Calculated properties

Formula & Symmetry & System & Method & Remark & Result & observed \\
\hline
BiAs$_3$Se$_2$Te$_4$ & Imm2 & - & PW91 & - & average DOS within approximately ±0.2 eV of the Fermi level 0.517 states/eV per atom & - \\
ScInAlN$_3$ & I4mm & - & PET-OMAD-S (machine-learned potential) & - & formation energy per atom -1.0 eV atom⁻¹ & - \\
HfTiNbN$_3$ & P$\bar{3}$m1 & P$\bar{3}$m1 ordering, 33% unlike pairs & LDA & - & average DOS within approximately ±0.4 eV of the Fermi level 0.403 states/eV per atom & - \\
ordered Na$_{0.5}$Li$_{0.5}$CuO$_2$ & P$\bar{1}$ & (010)-plane biaxial strain: +1.5% & PBE & - & unit cell dimension a 3.492 Å; b lattice parameter 5.124 Å; lattice parameter c 5.326 Å; density 4.083 g/cc; avg. NN distance r$_{NN}$ 1.954 Å; shortest Li nearest-neighbour distance 2.150 Å & - \\
14H-SiC & - & - & PBEsol & - & electron effective mass 0.46 m_e & SiC (phase not stated): electron mass 0.6 m_e (mean value) \\
Ti$_4$Fe$_2$O & C2/m & - & PET-OMAD-S (machine-learned potential) & - & isotropic shear modulus μ (Hill approximation) 92.39 GPa; E$_{VRH}$ 233.7 GPa; VRH Poisson's ratio 0.265; v$_L$ (polycrystal) 6.962 km s⁻¹; speed of sound (shear waves, polycrystal) 3.937 km s⁻¹; Debye characteristic temperature from elastic data 558.7 K & - \\
PbGe & F-43m & - & PET-MAD-S 1.6 (machine-learned potential) & without LO-TO splitting & maximum zone-center phonon frequency (no LO-TO splitting) 189 cm^-1 & - \\
CdSi2 & R-3m & - & r2SCAN & - & cell volume per atom 20 Å³ per atom & - \\
In$_2$GaN$_3$ & Cm & uniaxial strain ∥ [001]: -2.4% & PBE & doubtful: the gap is so narrow that the bands may be crossed or inverted & theoretical E$_g$ 0.1 eV & - \\
Tl$_3$TaSe$_4$ & I$\bar{4}$3m & - & PBE & - & density 7.044 g/cc; avg. NN distance r$_{NN}$ 2.745 Å; unit cell dimension a 8.059 Å; average nearest-neighbor distance at the 4-coordinate Ta site 2.417 Å & - \\
MoCoSi & F-43m & -1% biaxial strain in the (001) plane & PBEsol & - & density 7.419 g/cc; avg. NN distance r$_{NN}$ 2.369 Å; shortest Co nearest-neighbour distance 2.369 Å; largest Co–ligand distance in the first coordination shell 2.369 Å; (001) out-of-plane strain 0.992 % & - \\
Al$_2$Rh & P4/mmm & - & r2SCAN & - & formation energy per atom -0.8 eV atom⁻¹ & - \\
ordered ZrS$_{0.25}$SeTe$_{0.75}$ & Pm & - & rVV10 & - & average nearest-neighbor distance at the 6-coordinate Zr site 2.806 Å & - \\
BiScSb$_2$Te$_6$ & R3m & - & LDA & - & formation energy per atom -0.4 eV atom⁻¹ & - \\
Mg2PdAl & F-43m & on the lattice of Li2PdAl & PBEsol & - & avg. NN distance r$_{NN}$ 2.614 Å; average nearest-neighbor distance at the 8-coordinate Mg site 2.614 Å & - \\
alpha-Fe$_2$O$_3$ & R$\bar{3}$c & (0001) biaxial strain, ε$_∥$ = +4.5%, ε$_⊥$ = 0 & MACE-MPA-0 (machine-learned potential) & - & ΔE vs. the undeformed cell 63.81 meV/atom; mean in-plane stress σ$_∥$ (positive = tensile) 20.19 GPa & - \\
PbSnNb$_2$O$_6$ & P4/mmm & (100)-plane biaxial strain: +0.8% & LAK & - & average DOS within approximately ±0.2 eV of the Fermi level 0.417 states/eV per atom & - \\
rutile TiO2 & P42/mnm & +4.5% shear strain between [100] and [001] & PBEsol & doubtful & lowest optical phonon frequency at Γ (imaginary shown as negative) -54.72 cm^-1 & - \\
Zn$_3$SiTe & Pmmm & - & WC & doubtful: it includes the strain energy of another functional's geometry & formation energy per atom 0.2 eV atom⁻¹ & - \\
NaO & Immm & -3.6% biaxial strain in the (010) plane & r²SCAN+D3(BJ) & - & electron effective mass 0.73 m_e & - \\
InAlSb2 & Cm & - & AM05 & - & formation energy per atom 0.0 eV atom⁻¹ & - \\
SrCu$_2$O$_2$ & I4$_1$/amd & - & PET-OMat-S (machine-learned potential) & - & cell volume per atom 15 Å³ per atom & - \\
GeO$_2$ & R32 & - & LDA & - & cell volume per atom 18 Å³ per atom & GeO2 (P42/mnm): volume 9.22 Å³/atom (diffraction) \\
ordered Sb$_2$S$_{1.5}$Se$_{1.5}$ & Pm & - & r2SCAN & - & electron effective mass 0.39 m_e & - \\